Simulation summary

Task: estimate the GW (G0W0 from PBEsol) result for Ba2YTaO6 (space group Fm-3m).
Answer: computed band gap 4.90 eV
When it is measured, the band gap is 4.6 eV (powder, diffuse reflectance).

Q: What does HSE06@PBE give for AlGaPAs (space group Pmc21) (at 1.5 GPa)?
A: The computed band gap is 1.81 eV.